Simulation summary

Crystal & Symmetry & System & Theory & Remark & Computed bandgap [eV] & observed \\
\hline
cubic BaTiO3 & Pm-3m & - & GW (G0W0 from PBE) & doubtful: the step to a band edge, which was taken from another method's bands, may not hold here & 3.04 & band gap = 3.41 eV (thermal gap from high-temperature equilibrium conductivity (above 600 C), conductivity minimum vs PO2) \\
monoclinic HfNbNO3 & P21 & - & GW (G0W0 from PBEsol) & - & 3.69 & - \\
rhombohedral Mo3Cr3Si2 & R32 & +3% uniaxial strain along [0001], other dimensions held & r2SCAN & - & 0.00 & - \\
hexagonal BaCaV2O6 & P-6m2 & - & LDA & - & 0.00 & - \\
orthorhombic MgZnHgTe3 & Imm2 & - & r2SCAN & - & 1.11 & - \\
trigonal As3Se2S & P-3m1 & at 20 GPa & r2SCAN & - & 0.00 & - \\
hexagonal ZrBeSi & P63/mmc & -3% biaxial strain in the (11-20) plane & LDA (VWN) & - & 0.00 & - \\
tetragonal BVO4 & I-4 & +1.6% uniaxial strain along [110] & r2SCAN & - & 3.20 & - \\
hexagonal LuW6Sn6 & P6/mmm & - & r2SCAN & - & 0.00 & - \\
cubic Sr2TiSnO6 & Fm-3m & +2% biaxial strain in the (001) plane & PBE0 & - & 5.36 & - \\
monoclinic Sn4SeSTe2 & P2/m & - & HSEsol & doubtful: the step to a band edge, which was taken from another method's bands, may not hold here & 0.00 & - \\
rhombohedral IrAl3 & R-3m & -2.4% uniaxial strain along [1-100] & LDA & - & 0.00 & - \\
monoclinic BaSrHfZrO6 & P2/m & - & LDA & - & 3.25 & - \\
monoclinic In3ScN4 & Pm & - & LDA & - & 0.80 & - \\
trigonal InAlP2 & P3m1 & -0.5% biaxial strain in the (0001) plane & GW (G0W0 from PBE) & - & 1.96 & Al0.5In0.5P (alloy, F-43m): smallest direct gap = 2.69 eV (film, 5 K) \\
tetragonal BAlN2 & P-4m2 & -1% biaxial strain in the (001) plane & HSE06@PBE & - & 4.53 & - \\